First-principles data

Formula & Symmetry & Case & lab value & Theory & Result \\
\hline
antifluorite Li$_2$S & No. 225 & -2% biaxial strain in the (001) plane & unstrained Li2S (fluorite, Fm-3m): density = 1.63 g/cm³ (X-ray) & DFT (PBEsol) & density 1.740 g/cm³; mean distance to the nearest neighbour 2.424 Å; shortest distance from S to its first shell of neighbours 2.424 Å; longest distance from S to its first shell of neighbours 2.424 Å; strain normal to the (001) plane 0.979 % \\
Co$_3$Ga$_2$Sn$_2$ & No. 8 & - & - & DFT (PBE) & density 8.028 g/cm³; mean distance to the nearest neighbour 2.469 Å; lattice constant a 11.89 Å; lattice constant b 3.974 Å; lattice constant c 5.082 Å; β of the conventional cell 107.4 ° \\
rock-salt SnSb & No. 225 & +0.5% uniaxial strain along [001] & unstrained SnSb (B1, Fm-3m): density = 6.94 g/cm³ & r2SCAN meta-GGA & density 6.878 g/cm³; mean distance to the nearest neighbour 3.067 Å; shortest distance from Sb to its first shell of neighbours 3.067 Å; longest distance from Sb to its first shell of neighbours 3.085 Å; mean transverse strain -0.071 % \\
HfZrS3O & Immm & Imm2 order with 57% unlike pairs & - & DFT (PBE) & density 5.152 g/cm³; mean distance to the nearest neighbour 2.341 Å; lattice constant a 7.321 Å; lattice constant b 7.768 Å; lattice constant c 8.657 Å \\
ScSbO$_3$ & No. 160 & - & - & r2SCAN meta-GGA & density 4.800 g/cm³; mean distance to the nearest neighbour 2.013 Å; lattice constant a 5.867 Å; lattice constant c 7.476 Å; mean distance from the Sb site to its 6 nearest neighbours 2.552 Å \\
ZnSe & No. 129 & - & ZnSe (cubic, F-43m): density = 5.262 g/cm³ (single crystal, 298 K) & PBE+D3(BJ) & density 5.604 g/cm³; mean distance to the nearest neighbour 2.514 Å; lattice constant a 4.065 Å; lattice constant c 5.178 Å; shortest distance from Zn to another atom 2.514 Å \\
WReO$_6$ & No. 51 & - & - & rev-vdW-DF2 & density 7.713 g/cm³; mean distance to the nearest neighbour 1.821 Å; lattice constant a 3.776 Å; lattice constant b 3.786 Å; lattice constant c 14.04 Å; mean distance from the Re site to its 5 nearest neighbours 1.888 Å \\
Hf$_3$NiSi$_4$ & No. 6 & - & - & DFT (PBEsol) & density 9.290 g/cm³; mean distance to the nearest neighbour 2.468 Å; lattice constant a 5.080 Å; lattice constant b 3.773 Å; lattice constant c 6.706 Å; β of the conventional cell 100.8 ° \\
NaCl-type YSb & - & - & density = 5.97 g/cm³ (cubic), a = 6.165 Å (diffraction) & DFT (PBE) & density 5.857 g/cm³; mean distance to the nearest neighbour 3.102 Å; lattice constant a 6.205 Å; mean distance from the Y site to its 6 nearest neighbours 3.102 Å \\
ordered SnSe$_{0.5}$Te$_{0.5}$ & No. 166 & - & - & DFT (PBE) & density 6.089 g/cm³; mean distance to the nearest neighbour 3.084 Å; lattice constant a 4.411 Å; lattice constant c 21.56 Å; mean distance from the Sn site to its 6 nearest neighbours 3.118 Å \\
wurtzite CdO & No. 186 & - & CdO (cubic, Fm-3m): density = 8150 kg/m³, or 8.15 g/cm³ (298 K) & DFT (PBEsol) & density 6.543 g/cm³; mean distance to the nearest neighbour 2.192 Å; lattice constant a 3.637 Å; lattice constant c 5.688 Å; mean distance from the Cd site to its 4 nearest neighbours 2.198 Å \\
PdPtS$_2$ & No. 47 & Pmmm order with 67% unlike pairs & - & DFT (PBE) & density 7.911 g/cm³; mean distance to the nearest neighbour 2.335 Å \\
Co3S4 & Fd-3m & -1.5% biaxial strain in the (110) plane & unstrained Co3S4 (linneite, cubic, Fd-3m): density = 4.86 g/cm³ & DFT (PBE) & density 5.133 g/cm³; mean distance to the nearest neighbour 2.152 Å; shortest distance from Co to its first shell of neighbours 2.113 Å; longest distance from Co to its first shell of neighbours 2.250 Å; strain normal to the (110) plane 1.547 % \\
Cr$_2$Fe$_2$Ni & No. 42 & - & - & DFT (PBE) & density 8.021 g/cm³; mean distance to the nearest neighbour 2.443 Å; lattice constant a 2.934 Å; lattice constant b 3.914 Å; lattice constant c 19.79 Å; mean distance from the Cr site to its 14 nearest neighbours 2.618 Å \\
HgCd$_2$ZnO$_4$ & No. 156 & - & - & DFT (PBEsol) & density 7.563 g/cm³; mean distance to the nearest neighbour 2.099 Å; lattice constant a 3.467 Å; lattice constant c 11.70 Å; mean distance from the Hg site to its 4 nearest neighbours 2.233 Å \\
δ-TiN & - & +1.5% biaxial strain in the (001) plane & unstrained TiN (Fm-3m): density = 5.43 g/cm³ (theoretical (fully dense) value) & DFT (PBEsol) & density 5.393 g/cm³; mean distance to the nearest neighbour 2.090 Å; shortest distance from Ti to its first shell of neighbours 2.090 Å; longest distance from Ti to its first shell of neighbours 2.135 Å; strain normal to the (001) plane -0.610 % \\